When tetragonal Ba$_{4}$Sn$_{3}$O$_{10}$ in I4/mmm is calculated with vdW-DF-cx (remark: doubtful: it includes the strain energy of another functional's geometry), the formation energy is -2.5 eV per atom. Measurements on MgGeO3 (R-3) find a volume of 9.67 Å³/atom (diffraction). When ilmenite-type magnesium metagermanate in R-3 (ordered, space group R-3, 25% unlike pairs) is calculated with r²SCAN, the cell volume per atom is 10 Å^3/atom. We ran PET-OMat-S (machine-learned potential) on tetragonal Ru$_{2}$CoAl in P4/mmm and found that its bulk modulus B is 217 GPa. When orthorhombic Nb$_{2}$VNi in Ama2 (-0.8% strain applied along the [010] axis) is calculated with HSE, the D(E) averaged from about 0.2 eV below to about 0.2 eV above E$_{F}$ is 0.700 states/eV per atom, the strain energy is 0.563 meV atom⁻¹ and the uniaxial stress (+ tensile, − compressive) is -1.536 GPa. We ran PET-OMat-S (machine-learned potential) on Sc5Ni4Ga in P4/mmm (remark: without LO-TO splitting) and found that its maximum zone-center phonon frequency (no LO-TO splitting) is 263 cm^-1. When LiLuCl4 in I41/a is calculated with mBEEF, the formation energy is -2.3 eV per atom. When tetragonal LaMnTiGe$_{2}$ in I-4m2 is calculated with MS-PBEl (remark: doubtful: it includes the strain energy of another functional's geometry), the formation energy is -0.6 eV per atom. We ran rev-vdW-DF2 on trigonal W$_{2}$VS$_{4}$Te$_{2}$ in P3m1 and found that its formation energy is -0.7 eV per atom. When orthorhombic Mg$_{2}$HgZnSeTe$_{3}$ in Amm2 is calculated with HSE, the relative energy vs. Pmm2 ordering is -20.72 meV atom⁻¹. We ran PET-OMat-S (machine-learned potential) on cubic NaVBr$_{6}$ in F-43m and found that its formation energy is -1.0 eV per atom. We ran TASK on double perovskite MgLa$_{2}$GeO$_{6}$ (ε$_{biax}$ = -1% in the (0001) plane) and found that its calculated energy band gap is 5.8 eV. Experimentally, C14H9I (Pnma) at ambient pressure has a volume of 11.48 Å³/atom (293 K, diffraction). We ran PET-OMAD-S+D3(BJ) (machine-learned potential) on orthorhombic C$_{14}$H$_{9}$I in Pnma (at a pressure of 3 GPa) (remark: doubtful: it relaxed to a cell whose proportions differ from the given one's by over 8%) and found that its cell volume per atom is 9 Å^3/atom. When BeMg3Te4 in P-4m2 is calculated with GGA-PBEsol, the m$_{e}$* is 0.26 mₑ. We ran r²SCAN on trigonal Nb$_{3}$MoAl$_{2}$C$_{2}$ in P3m1 and found that its C33 is 305.9 GPa, its C44 is 151.2 GPa, its VRH Poisson's ratio is 0.234, its aggregate compressional wave velocity V$_{P}$ is 7.276 km s⁻¹, its polycrystalline transverse sound velocity is 4.287 km s⁻¹ and its Debye temperature from elastic wave velocities is 583.9 K. Experimentally, unstrained VO2 (monoclinic) has a band gap of 0.7 eV (semiconducting phase below 68 C). When paramontroseite vanadium(IV) oxide in Pnma (ε$_{biax}$ = -0.8% in the (010) plane) is calculated with HSE (remark: doubtful), the calculated energy band gap is 0.8 eV. We ran SevenNet-0 (machine-learned potential) on tetragonal Rb$_{2}$VI$_{5}$Br in I4mm (remark: doubtful: it relaxed to a cell whose proportions differ from the given one's by over 8%) and found that its formation energy is -1.1 eV per atom. When Ag6AsPO8 in R3 (-3% biaxial strain in the (10-10) plane) is calculated with LC-ωPBE (remark: doubtful: the cells may differ in a second way, such as a distortion that only some of them made, so their differences needn't come from the stated change), the calculated lowest direct band-gap energy E$_{dir}$ is 7.155 eV. When HgZn3Se2Te2 in Pmm2 is calculated with r²SCAN (remark: without LO-TO splitting), the maximum zone-center phonon frequency (no LO-TO splitting) is 206 cm^-1. In the lab, FeSi2 (Cmce) shows a volume of 12.54 Å³/atom (diffraction). When FeSi2 in Cmce is calculated with r²SCAN, the cell volume per atom is 12 Å^3/atom. When cubic Nb$_{6}$InSn in Pm-3 is calculated with r²SCAN, the D(E) averaged from about 0.2 eV below to about 0.2 eV above E$_{F}$ is 1.440 states/eV per atom. We ran GGA-PBEsol on tetragonal Ti$_{2}$MnFeCu$_{2}$Al$_{2}$ in P-4m2 (lattice parameters set to Ti$_{2}$MnFePt$_{2}$Al$_{2}$ values) and found that its mean nearest-neighbour (NN) spacing is 2.593 Å and its mean distance d$_{avg}$ of the 8 nearest atoms from the Cu site is 2.594 Å. Experimentally, unstrained In3Se4 (layered rhombohedral, R-3m) has a = 3.964, c = 39.59 Å. We ran r²SCAN+D3(BJ) on rhombohedral In$_{3}$Se$_{4}$ in R-3m (-2.4% strain applied along the [1-100] axis) and found that its c is 38.55 Å, its D$_{calc}$ is 6.275 g/cm3, its mean nearest-neighbour (NN) spacing is 2.703 Å, its minimum first-shell coordination distance d$_{min}$ of In is 2.631 Å, its maximum first-shell bond length around indium is 2.828 Å and its mean transverse strain ε$_{trans}$ is 0.744 %. When monoclinic Ru$_{4}$Rh$_{2}$NiAl$_{7}$ in C2/m (at a pressure of 6 GPa) is calculated with HISS, the calculated energy band gap is 0.0 eV. When rhombohedral Co$_{3}$Ni$_{2}$AgIn$_{2}$ in R3m (lattice parameters set to Pd$_{3}$Ni$_{2}$AgIn$_{2}$ values) is calculated with BEEF-vdW, the D(E) averaged from about 0.2 eV below to about 0.2 eV above E$_{F}$ is 1.440 states/eV per atom, the spin polarisation of the electronic states near the Fermi level is -70.98 % and the maximum spin magnetic moment on a single atom is 1.687 μB.